Calculated properties

orthorhombic chromium titanium tin oxide (Cr2TiSnO8) (space group Imm2, #44) by r2SCAN+U => largest site-resolved magnetic moment 1.85 μB, magnetization 0.37 T, magnitude of the spin polarization at the Fermi level 100 %, energy advantage of parallel spin alignment over the best alternative arrangement 18.6 meV per magnetic atom
monoclinic rubidium chromium fluoride (RbCr2F6) (space group C2/m, #12) by r2SCAN+U => atomic volume 16 Å³/atom
monoclinic iron oxide (Fe2O3) (space group C2, #5) by r2SCAN+U => largest site-resolved magnetic moment 3.91 μB, magnetization 0.53 T [observed: Fe2O3 (α, R-3c): ordered moment = 4.9 μB (for Fe, 4.2 K); Fe2O3 (γ, maghemite, spinel, Fd-3m): saturation magnetisation = 0.503 T (298 K, approximate, bulk value)]
orthorhombic rubidium lithium chloride (Rb2LiCl3) (space group Cmcm, #63) by HSE06 => theoretical energy band gap 6.6 eV
monoclinic strontium iron molybdenum oxide (Sr4Fe3MoO12) (space group C2/m, #12) by r2SCAN+U => largest site-resolved magnetic moment 3.94 μB
rosiaite-type MnSb2O6 by r2SCAN+rVV10 => atomic volume 12 Å³/atom [observed: volume = 12.16 Å³/atom (298 K, diffraction)]
CaCrO4 (space group I41/amd) by HSE06 => theoretical energy band gap 3.8 eV
LiCo2O4 (space group C2/c), element: Li by r2SCAN+U => energy above hull (E_hull) of the Li-free host framework 227 meV atom⁻¹
orthorhombic magnesium palladium phosphide (MgPd4P2) (space group Cmmm, #65) by r2SCAN+rVV10 => theoretical energy band gap 0.0 eV
CaAgAs (space group P-62m) by PBE => mass per unit volume 5.66 g cm⁻³, energy relative to competing phases -64 meV atom⁻¹, cohesion energy 3.26 eV per atom, DOS at the Fermi level 0.006 per eV per atom
V2OF2 (space group C2/c) by r2SCAN+U+rVV10 => atomic volume 12 Å³/atom
orthorhombic Li3MgO(PO4) (space group Pna2_1, #33) by r²SCAN => electronic contribution to the dielectric constant from r2SCAN 2.52
Ca2Ti2O5Cl2 (space group I4/mmm) by HSE06 => theoretical minimum vertical gap between the valence and conduction bands 4.33 eV
orthorhombic iron cobalt silicide (FeCoSi) (space group Pnma, #62) by r²SCAN => largest site-resolved magnetic moment 2.60 μB, magnetization 1.20 T, magnitude of the spin polarization at the Fermi level 45 %, energy advantage of parallel spin alignment over the best alternative arrangement 37 meV per magnetic atom
hexagonal magnesium manganese tin arsenide (MgMn6Sn4As2) (space group P6/mmm, #191) by r²SCAN => atomic volume 19 Å³/atom
monoclinic Ba3As6P8 (space group C2/m, #12) by r²SCAN => mass per unit volume 3.69 g cm⁻³, energy relative to competing phases 49 meV atom⁻¹, cohesion energy 3.52 eV per atom
K4Na2Al2H11 (space group P4mm) by GW (G0W0 from r2SCAN) => theoretical energy band gap 2.1 eV
scheelite-type RbReO4 by HSE06 => theoretical energy band gap 5.8 eV
monoclinic Cu(OH)F (space group P2_1/c, #14) by r²SCAN => atomic volume 9 Å³/atom [observed: volume = 9.87 Å³/atom (diffraction)]
orthorhombic W-Co-Os-Ir compound W2CoOs4Ir (space group Amm2, #38) by r²SCAN => magnetization M 0.0 μB/atom
tetragonal Hf-Zr-Ti-Zn compound Hf3ZrTiZn4 (space group I4mm, #107), NSP calculation by r²SCAN => mass per unit volume 9.67 g cm⁻³, cohesion energy 4.16 eV per atom, DOS at the Fermi level 0.36 per eV per atom
triclinic lithium magnesium silver carbide (LiMg2AgC6) (space group P1, #1) by HSE06 => theoretical energy band gap 3.3 eV
trigonal barium protactinium oxide (BaPa2O6) (space group P-3m1, #164) by r2SCANh => theoretical minimum vertical gap between the valence and conduction bands 4.67 eV, mass per unit volume 8.70 g cm⁻³, energy relative to competing phases -22 meV atom⁻¹
orthorhombic MgTe2O5 (space group Pnma, #62) by HSEsol => E_f -1.5 eV per atom